Calculated properties

[r2SCAN] monoclinic HfZr2 (C2/m, #12), (1 1 1) face: surface energy per unit area = 1.89 J m⁻²
[r2SCAN+rVV10] cubic perovskite CsMgCl3 (Pm-3m, #221): average volume per atom = 25.6 Å^3/atom
[r2SCAN+U] rhombohedral CoAlO3 (R-3, #148): calculated lowest direct bandgap = 3.12 eV
[r2SCAN] rhombohedral PaTe (R-3m, #166): max. atomic moment = 1.58 μB, saturation magnetisation μ_0M_s = 0.00 T, unsigned degree of spin polarisation at EF = 0.0 %, energy of the lowest non-ferromagnetic order relative to the ferromagnetic state = -87 meV per magnetic atom
[r2SCAN+rVV10] monoclinic CoIrCl6 (C2/c, #15): magnetic moment per atom = 0.00 μB/atom
[r2SCAN] SrCaZnF6 (Cmcm): enthalpy of formation = -3.64 eV per atom
[GW (G0W0@r2SCAN)] tetragonal ordered Cd0.5Zn0.5Se (P-4m2, #115), start: r²SCAN: calculated VBM–CBM gap = 2.12 eV; vs observed: Cd0.5Zn0.5Se (alloy, F-43m): band gap 2.1 eV (experimental value quoted from Adachi's 2009 compilation)
[HSE06] trigonal NaLiMgS2 (P3m1, #156): enthalpy of formation = -1.45 eV per atom
[HSE06] trigonal Mg15Os6Sb2H36 (P-3m1, #164): calculated VBM–CBM gap = 1.45 eV
[r2SCAN] orthorhombic TiMo2Si6 (C222, #21): magnetic moment per atom = 0.00 μB/atom
[r2SCAN] monoclinic Zn2P2O7 (P2_1/c, #14): average volume per atom = 10.9 Å^3/atom; vs observed: Zn2P2O7 (C2/c): volume 10.96 Å³/atom (diffraction)
[r2SCAN+rVV10] monoclinic MnBrCl (P2/m, #10): calculated VBM–CBM gap = 3.00 eV
[HSE06+D3] PbMgI4 (C2/m): calculated lowest direct bandgap = 3.43 eV, D_calc = 5.59 g/cm^3, energy relative to competing phases = 22 meV/atom
[r2SCAN+rVV10] BaCeN2 (P63/mmc), (11-20) surface: surface energy per unit area = 0.99 J m⁻²
[r2SCAN+U] tetragonal La2CeNiO6 (P4/mmm, #123): enthalpy of formation = -3.20 eV per atom
[r2SCAN+rVV10] tetragonal CaNiGe3 (I4mm, #107), (1 0 1) face, spin polarization neglected: surface energy per unit area = 1.13 J m⁻²
[PBEsol against the same structure] tetragonal SrO2 (I4/mmm, #139), compare: structure: PBEsol energy relative to the lower-energy structure in its trial report = 25 meV/atom
[VASP (PBE, rigid bands)] H|Ge1Si1|F at −1% strain with 15×10¹² holes per cm²: Stark shift of Eg = 29 meV
[r2SCAN] triclinic Na2Al2Si3O10 (P-1, #2): enthalpy of formation = -2.97 eV per atom; vs observed: Na2Al2Si3O10 (phase not stated): formation enthalpy -1242 kcal/mol (298 K)
[r2SCAN] cubic perovskite TlMgF3: bulk modulus = 80 GPa
[r2SCAN+rVV10] cubic perovskite BaSnO3, (2 1 1) face: surface energy per unit area = 1.64 J m⁻²
[r2SCAN] tetragonal Na3PO4 (I-42m, #121): magnetic moment per atom = 0.00 μB/atom
[HSE06] cubic CaY2O4 (Fd-3m, #227): calculated VBM–CBM gap = 5.80 eV
[VASP (PBE) and PyCCE] NV⁻ center in diamond with three Si atoms at side sites under (−1, −1, 0)% strain and with isotopic abundances of 0.7% ¹³C and 3.5% ²⁹Si: A_iso(¹³C, C1) = 124 MHz, nuclear memory count per defect centre = 0.277, Ramsey dephasing time = 3.20 µs, T2,echo = 1.36 ms
[the learned potential PET-MAD, at its own relaxed structure and not DFT's] CsThAu4 (P6/mmm): mean atomic volume of the MLFF-optimized structure = 29.08 Å^3/atom, MLFF-predicted E_form after MLFF relaxation = -0.591 eV per atom, ΔE_MLIP vs. competing phases (all phases MLIP-relaxed) = -2 meV/atom
[DD-RSH-CAM] rock-salt LiCl: calculated DD-RSH-CAM Eg(min. direct) − Eg(fundamental) = 0.00 eV
[r2SCAN+D4] 2H-CdI2, (01-12) face: surface energy per unit area = 0.16 J m⁻²
[HSE06] tetragonal Pb2InI5 (I4/mcm, #140): calculated lowest direct bandgap = 2.45 eV
[VASP (PBEsol)] +0.6%-strained InP with Zn impurities at a density of 1.5×10¹⁴ cm⁻³ (remark: the next with an even envelope): separation from the next energy level = 24.3 meV
[r2SCAN+rVV10] orthorhombic Pd4InSb3 (Imm2, #44): enthalpy of formation = -0.48 eV per atom
[r2SCAN] Ba2CaPd2 (R-3), (10-11) surface: vacuum work function = 2.37 eV
[r2SCAN] LaNi2Si2 (I4/mmm), (100) surface, no spin: vacuum work function = 3.95 eV